Computed values

formula  symmetry  system  method  remark  result  experimental value
monoclinic AlSc<sub>5</sub>N<sub>6</sub>  C2/m, No. 12  -0.5% uniaxial strain along [100]  PBE  doubtful: the gap is so narrow that the bands may be inverted  electron effective mass m* 0.22 m0  -
rhombohedral Nb<sub>4</sub>HfC<sub>2</sub>N<sub>3</sub>  R3m, No. 160  -  WC  -  density of states N(E) averaged over approximately E<sub>F</sub> ± 0.2 eV 0.390 states/eV per atom  -
BrF3  Cmc21  +1% uniaxial strain along [001]  PET-OMat-S+D3(BJ) (machine-learned potential)  doubtful: it relaxed to a cell whose proportions differ from the given one's by over 8%  E<sub>strain</sub> 0.067 meV per atom; stress along the uniaxial loading direction (positive for tension) 0.182 GPa  -
tetragonal Cr<sub>4</sub>VP<sub>3</sub>  I4/mcm, No. 140  -  PBE  -  formation enthalpy -0.48 eV atom⁻¹  -
RuIr  P4/mmm  -  WC  -  density of states N(E) averaged over approximately E<sub>F</sub> ± 0.2 eV 0.939 states/eV per atom; average band velocity magnitude at E<sub>F</sub> 6.714 10⁵ m/s  -
hexagonal GaAuMg  P-62m, No. 189  -1% biaxial strain in the (11-20) plane  PBEsol  -  V/N 17.2 Å3/atom  unstrained GaAuMg (P-62m): volume 17.62 Å³/atom (296 K, diffraction)
trigonal MoTiC  P3m1, No. 156  +1% uniaxial strain along [0001], other dimensions held  PBEsol  -  avg. NN distance r<sub>NN</sub> 2.105 angstrom; shortest Ti nearest-neighbour distance 2.101 angstrom; first-shell Ti bond distance (max.) 2.101 angstrom  -
monoclinic SnIn<sub>2</sub>Au<sub>3</sub>  C2/m, No. 12  -  PET-OMat-S (machine-learned potential)  -  Voigt–Reuss–Hill shear modulus 8.78 GPa; VRH Young's modulus 24.76 GPa; Poisson's ratio (Voigt–Reuss–Hill average) 0.410; speed of sound (longitudinal, polycrystalline) 2.242 km s⁻¹; S-wave velocity of the polycrystalline material 0.876 km s⁻¹; elastic Debye temperature θ<sub>D</sub> 104.4 K  -
orthorhombic ordered Mg<sub>0.5</sub>Zn<sub>0.5</sub>O  Pmn2<sub>1</sub>, No. 31  -1.6% uniaxial strain along [001]  PBE  without LO-TO splitting  top zone-centre optical mode 603 1/cm  -
Ga3P2As  P3m1  on the lattice of In3P2As  PBEsol  doubtful  C<sub>44</sub> 31.20 GPa; Poisson's ratio (Voigt–Reuss–Hill average) -0.002; speed of sound (longitudinal, polycrystalline) 4.188 km s⁻¹; S-wave velocity of the polycrystalline material 2.964 km s⁻¹; elastic Debye temperature θ<sub>D</sub> 321.6 K  -
hexagonal WTaTe<sub>4</sub>  P-6m2, No. 187  -  PBE  -  density of states N(E) averaged over approximately E<sub>F</sub> ± 0.2 eV 0.495 states/eV per atom  -
cubic Ni<sub>3</sub>Mn  Pm-3m, No. 221  -  LDA  -  V/N 10.3 Å3/atom  volume 11.60 Å³/atom (diffraction)
trigonal GaInPSb  P3m1, No. 156  -0.8% biaxial strain in the (0001) plane  PET-OMAD-S (machine-learned potential)  -  V/N 26.6 Å3/atom  -
orthorhombic InScY<sub>2</sub>N<sub>4</sub>  Cmme, No. 67  -  PBE  -  electron effective mass m* 0.31 m0  -
trigonal ordered AlSe<sub>0.75</sub>S<sub>0.25</sub>  P3m1, No. 156  +1% uniaxial strain along [11-20]  r²SCAN+D3(BJ)-ATM  -  E<sub>strain</sub> 0.705 meV per atom; stress along the uniaxial loading direction (positive for tension) 0.924 GPa  -
tetragonal SnTiBa<sub>2</sub>O<sub>6</sub>  P4/mmm, No. 123  -0.75% biaxial strain in the (110) plane  PBEsol  -  V/N 13.3 Å3/atom  -
2H-SiC  P63mc  started as wurtzite  PBE  -  S-wave velocity of the polycrystalline material 7.628 km s⁻¹; elastic Debye temperature θ<sub>D</sub> 1141 K  SiC (3C, F-43m): Debye temperature 1200 K; SiC (phase not stated): transverse speed of sound 7700 m/s, or 7.7 km/s (ceramic, hot-pressed)
monoclinic Sn<sub>2</sub>Cu<sub>3</sub>Ag<sub>3</sub>  Pm, No. 6  -  MACE-MPA-0 (machine-learned potential)  without LO-TO splitting  top zone-centre optical mode 158 1/cm  -
B31 MnP  -  -  PBE  -  V/N 11.9 Å3/atom  volume 12.34 Å³/atom (diffraction)
Pd2Ge  P63/mmc  at 6 GPa  PBE  -  density of states N(E) averaged over approximately E<sub>F</sub> ± 0.2 eV 0.519 states/eV per atom  -
hexagonal ScBe<sub>5</sub>  P6/mmm, No. 191  -1.5% biaxial strain in the (0001) plane  RPBE  -  calculated electronic band gap 0.00 eV  -
trigonal ordered AlP<sub>0.5</sub>As<sub>0.5</sub>  P3m1, No. 156  -  GFN1-xTB (tight binding)  -  Voigt–Reuss–Hill shear modulus 32.96 GPa; VRH Young's modulus 85.20 GPa; C<sub>11</sub> 116.7 GPa; C<sub>12</sub> 51.72 GPa; C<sub>13</sub> 35.46 GPa; C<sub>33</sub> 137.2 GPa  -
GeSb<sub>2</sub>Te<sub>4</sub>  -  freestanding sheet  PBEsol+SOC  doubtful  workfunction 4.45 eV  -
hexagonal NbTa<sub>2</sub>N<sub>3</sub>  P-6, No. 174  -1.2% biaxial strain in the (0001) plane  PBE  -  E<sub>strain</sub> 6.733 meV per atom; mean biaxial stress (tension positive) -7.810 GPa  -
cubic Laves phase Ni<sub>2</sub>La  -  -3% biaxial strain in the (001) plane  PET-OMAD-S (machine-learned potential)  -  softest optical mode frequency at q = 0 (negative if unstable) 94.04 1/cm  -
rhombohedral AlBN<sub>2</sub>  R3m, No. 160  +2% biaxial strain in the (0001) plane, other dimensions held  r²SCAN  -  E<sub>strain</sub> 11.64 meV per atom; mean biaxial stress (tension positive) 11.46 GPa  -
fluorite-type MgF2  Fm-3m  -  PBEsol+D3(BJ)  -  V/N 9.9 Å3/atom  MgF2 (P42/mnm): volume 10.73 Å³/atom (diffraction)
CsCl-type CsBr  Pm-3m  -2.4% biaxial strain in the (110) plane  WC  -  calculated direct band gap 4.492 eV  unstrained CsBr (Pm-3m): band gap 7.3 eV
CuBr  -  freestanding sheet  PBE  -  avg. NN distance r<sub>NN</sub> 2.529 angstrom; out-of-plane distance between the outermost atoms 3.236 angstrom; mean distance between the bromine site and the 4 closest atoms 2.529 angstrom  -
ZrTaWC3  P-3m1  -1.6% uniaxial strain along [1-100]  PBE  -  density of states N(E) averaged over approximately E<sub>F</sub> ± 0.4 eV 0.319 states/eV per atom  -
trigonal V<sub>4</sub>Ba<sub>5</sub>O<sub>15</sub>  P-3m1, No. 164  -  r²SCAN  -  magnetic moment 0.00 Bohr magnetons per atom  -
orthorhombic Ta<sub>2</sub>SnMgO<sub>8</sub>  Amm2, No. 38  +0.5% biaxial strain in the (010) plane  r²SCAN0  -  calculated electronic band gap 4.75 eV  -